DFT results

| compound | symmetry | theory | result | experiment |
|---|---|---|---|---|
| GaCl₂I | C2/m | DFT-LDA | V/N 31 A^3/atom | - |
| CaMg₂Pd₂ | I4/mmm | PET-OMat-S (machine-learned potential) | highest phonon frequency at q = 0 for the cell used in the calculation 313.9 cm⁻¹ | - |
| LiGaSi₂O₆ | C222 | GGA-PBEsol | formation energy from the elements -2.6 eV per atom | - |
| Zn₂Sb₂O₇ | C2/m | HSE | compression modulus 86 GPa | - |
| SrMgGa₄ | P6/mmm | GGA-PBEsol | V/N 21 A^3/atom | - |
| Fe₆AlGaSi₄ | I4/mmm | r²SCAN | V/N 11 A^3/atom | - |
| B27 titanium monosilicide | - | r²SCAN | cell parameter a 6.502 Å; b lattice parameter 3.635 Å; c-axis lattice parameter 4.988 Å; density ρ 4.279 g/cm3; mean nearest-neighbor separation 2.476 Å | a = 6.55, b = 3.64, c = 4.99 Å (published cell of synthetic TiSi, on the paper's own axes), density 4.34 g/cm³ (orthorhombic, printed as specific gravity) |
| Ta₂W₃C₅ | Amm2 | r²SCAN | λep 0.588; electronic MFP λe (T = 300 K) 4.005 nm | - |